Computed values

1. rhombohedral Zn₂AsI in R3m, P = 2 GPa: HSE06@PBE calculated energy band gap 1.19 eV
2. trigonal GST147, +2% isotropic strain within the (0001) plane: PBE0@PBE (remark: doubtful: the step to a band edge, which was taken from another method's bands, may not hold here) calculated energy band gap 0.63 eV [expt.: GeSb4Te7 (amorphous): optical gap = 0.5 eV (film, optical transmission)]
3. orthorhombic ordered Ta₁.₅Nb₀.₅Se₅ in Pmm2: PBEsol calculated energy band gap 0.00 eV
4. ordered In₀.₅Ga₀.₅Se, atomically thin sheet: GLLB-SC calculated energy band gap 2.90 eV
5. Ge2SiN4 in R3m, -0.75% biaxial strain in the (0001) plane: PBE0@PBE calculated energy band gap 3.78 eV
6. tetragonal Ba₂MgCl₄I₂ in I4/mmm, P = 1.5 GPa: LDA calculated energy band gap 3.28 eV
7. 2H-WS2 in P63/mmc, at 0.5 GPa: HSE06@PBE calculated energy band gap 1.42 eV [expt.: WS2 (P63/mmc) at ambient pressure: band gap = 1.38 eV]
8. SnSSe, sheet, -1.2% uniaxial strain along a shortest lattice vector: GLLB-SC calculated energy band gap 1.74 eV
9. trigonal ScGa₂AlN₄ (scandium gallium aluminum nitride) in P3m1, P = 4 GPa: PBE calculated energy band gap 2.51 eV
10. 3C-barium ruthenium trioxide, P = 8 GPa: HSEsol calculated energy band gap 0.00 eV
11. orthorhombic CaMgAsBr in Pmm2, P = 2 GPa: r2SCANh calculated energy band gap 0.27 eV
12. Sn3N4 in I-43d: RPBE calculated energy band gap 0.30 eV [expt.: Sn3N4 (γ, spinel, Fd-3m): band gap = 1.55 eV]
13. cubic ordered Al₀.₇₅Ga₀.₂₅As in P-43m: PBEsol calculated energy band gap 0.98 eV [expt.: Al0.75Ga0.25As (alloy, F-43m): band gap = 2.0 eV (300 K, indirect, Schottky barrier photoresponse)]
14. orthorhombic ordered CsCl₀.₂₅Br₀.₇₅ in Cmmm: PBE calculated energy band gap 4.35 eV
15. orthorhombic ZrNbTa₂Si₄ (zirconium niobium tantalum silicide) in Pmmm: LDA calculated energy band gap 0.00 eV
16. rutile SnO2 in P42/mnm, +3.6% shear strain between [100] and [001]: GW (G0W0@PBE) calculated energy band gap 2.36 eV [expt.: unstrained SnO2 (rutile, P42/mnm): band gap = 3.7 eV]